DFT results

DFT-PBEsol gives B$_{4}$NPAs$_{2}$ (space group P$\bar{4}$m2) an enthalpy of formation of -0.04 eV atom⁻¹.
TM predicts that AlZr$_{2}$Mg (space group I4/mmm) has a volume of 20.1 Å³ per atom.
MACE-MPA-0+D3(BJ) (machine-learned potential) predicts that Bi$_{3}$SbSi$_{2}$O$_{10}$ (space group P1) has a maximum zone-centre vibrational frequency of the computational cell of 988.7 cm^-1.
DFT-PBEsol predicts that AuPdZr$_{4}$ (space group P4/mmm) has a lowest zone-center optical phonon frequency (negative if imaginary) of 61.05 cm^-1.
PET-MAD-S 1.6 (machine-learned potential) predicts that ordered Ti$_{2}$Se$_{0.5}$S$_{0.5}$ (space group P$\bar{6}$m2) has a volume of 16.7 Å³ per atom.
Experimentally, unstrained GaAs (F-43m) has a highest zone-centre phonon of 269 cm⁻¹ (far-infrared ellipsometry). DFT-PBEsol predicts that GaAs (space group P4$_{2}$/mnm) (+3.6% biaxial strain parallel to (001), zero out-of-plane strain) (remark: without LO-TO splitting) has a highest-frequency Γ mode without LO–TO splitting of 258 cm^-1.
LDA (VWN) gives TaCuGe2 (space group P4/nmm) a DOS within ~0.2 eV of E$_{F}$ of 0.267 states/eV per atom.
PET-OMAD-S (machine-learned potential) predicts that AlNb$_{2}$ZrC$_{2}$ (space group P6$_{3}$/mmc) has a C$_{44}$ of 135.2 GPa, a Poisson's ratio (Voigt–Reuss–Hill average) of 0.228, a longitudinal wave speed c$_{L}$ in a polycrystal of 7.001 km s⁻¹, a speed of sound (shear waves, polycrystal) of 4.159 km s⁻¹ and a Debye temperature from elastic wave velocities of 570.6 K.
DFT (r2SCAN) gives Ba$_{6}$S$_{5}$Te (space group C2/m) (remark: without LO-TO splitting) a highest-frequency Γ mode without LO–TO splitting of 218 cm^-1.
hybrid DFT (HSE06) predicts that BaAg2TiF8 (space group P2/m) (+1.5% biaxial strain in the (100) plane, other dimensions held) has a theoretical electronic band gap of 3.94 eV.
HSE06+D3 predicts that BF$_{2}$ (space group P2$_{1}$/c) (remark: without LO-TO splitting) has a highest-frequency Γ mode without LO–TO splitting of 1421 cm^-1.
r2SCAN+SOC gives ordered NaBr$_{0.75}$I$_{0.25}$ (space group Pm$\bar{3}$m) a theoretical electronic band gap of 4.54 eV.
GW (G0W0@r2SCAN) gives ordered Sc$_{0.4}$Ga$_{0.2}$Al$_{0.4}$N (space group R3m) (using the Sc$_{2}$InAl$_{2}$N$_{5}$ cell parameters) a theoretical electronic band gap of 1.91 eV.
DFT (r2SCAN) gives In$_{2}$Se$_{5}$ (space group I4/m) an electron band mass of 0.22 mₑ.
DFT (r2SCAN) gives Ga$_{3}$PtTa$_{2}$ (space group R$\bar{3}$m) (using the Ta$_{2}$PtCu$_{3}$ cell parameters) a lowest zone-center optical phonon frequency (negative if imaginary) of 58.87 cm^-1.
DFT (r2SCAN) gives GaIn$_{2}$P$_{3}$ (space group Cmc2$_{1}$) an electron band mass of 0.10 mₑ.
N12 gives AlAg$_{3}$Sr$_{2}$ (space group Cm) an enthalpy of formation of -0.16 eV atom⁻¹.
DFT (r2SCAN) predicts that WPbO$_{3}$ (space group Pm$\bar{3}$m) has a lattice parameter a of 4.001 angstrom, a ρ of 11.38 g/cm³, a mean nearest-neighbor separation of 2.166 angstrom and an average distance from Pb to its 12 nearest neighbors of 2.829 angstrom.
N12-SX gives CsSnGaCl6 (space group P312) a theoretical lowest direct band-gap energy E$_{dir}$ of 4.071 eV.
DFT (LDA) gives ZnCoZr (space group Cmcm) ([001] axis strained uniaxially by +1.6%) a theoretical electronic band gap of 0.00 eV.
HSE12s gives Ni$_{2}$SrAs$_{2}$ (space group I4/mmm) (under biaxial strain of +1.5% in the (100) plane) a volume of 17.7 Å³ per atom.
hybrid DFT (HSE06) gives PtAs (space group P$\bar{3}$m1) a DOS within ~0.2 eV of E$_{F}$ of 0.332 states/eV per atom and an average band velocity magnitude at E$_{F}$ of 10.09 10⁵ m/s.
MACE-MPA-0 (machine-learned potential) gives Al$_{3}$MnTiHf$_{2}$ (space group P6mm) ([11$\bar{2}$0] axis strained uniaxially by -1%) a lowest zone-center optical phonon frequency (negative if imaginary) of 95.22 cm^-1.
hybrid DFT (HSE06) predicts that InGeSbSe$_{4}$ (space group R3m) (+4.5% [11$\bar{2}$0]/[0001] shear strain) has a theoretical electronic band gap of 0.22 eV.